* Ga3AlNAs3 [Pm]: r2SCAN atomic volume 19.2 Å³/atom
* TaMoCo4 [F-43m]: r²SCAN+rVV10 (remark: doubtful: a missing or small moment may come from starting with too little spin, or none) atomic volume 11.9 Å³/atom
* CdZn2Ga [P4/mmm]: PET-MAD-S 1.6 (machine-learned potential) minimum optical phonon frequency ω_min at the Γ point (imaginary modes negative) 35.17 1/cm
* cubic titanium dioxide [Fm-3m]: LDA atomic volume 8.8 Å³/atom; vs experimental value: TiO2 (P42/mnm): volume 10.41 Å³/atom (diffraction)
* FeSi-type PtAl, ε_[111] = +1.2%, uniaxial: MACE-MPA-0 (machine-learned potential) minimum optical phonon frequency ω_min at the Γ point (imaginary modes negative) 84.13 1/cm
* Li2ThSnSe4 [P2/m], -3% biaxial strain in the (001) plane: rVV10 E(ε) − E(0) 11.18 meV atom⁻¹, average in-plane normal stress (+ tensile, − compressive) -2.393 GPa
* Au2In2CuSb [R3m]: PET-OMat-S (machine-learned potential) (remark: without LO-TO splitting) ω_max(Γ) 149 1/cm
* ZrCu3 [P6_3/mmc]: optB86b-vdW atomic volume 14.5 Å³/atom
* Cu2PS4 [I-42m], biaxially strained by +2.4% in the (001) plane: MGGAC calculated energy band gap 0.00 eV
* Cu3Zn [P4/mmm]: SOGGA11 atomic volume 13.3 Å³/atom
* two-layer pseudowollastonite (CaSiO3) [C2/c], +2.4% uniaxial strain along [001], other dimensions held: r2SCAN average nearest-neighbor distance ⟨d_NN⟩ 1.750 angstrom, shortest Ca–neighbor distance in the first coordination shell 2.281 angstrom, maximum distance from Ca to its first-shell neighbors 2.654 angstrom
* MgV2S6 [C2/m], biaxially strained by +1.5% in the (001) plane: PET-OMAD-S (machine-learned potential) E(ε) − E(0) 2.283 meV atom⁻¹, average in-plane normal stress (+ tensile, − compressive) 1.040 GPa
* Pb3CdS2Se2 [R3m]: PET-MAD-S 1.6 (machine-learned potential) minimum optical phonon frequency ω_min at the Γ point (imaginary modes negative) 36.13 1/cm
* NaLiSrSiO4 [I-4], -2% biaxial strain in the (001) plane: evGW0@r²SCAN calculated energy band gap 7.64 eV
* Mg4VPAs6 [Cm]: r2SCAN E_form -0.35 eV per atom
* Mg3ZnO4 [Imm2]: PET-MAD-S 1.6+D3(BJ) (machine-learned potential) atomic volume 10.9 Å³/atom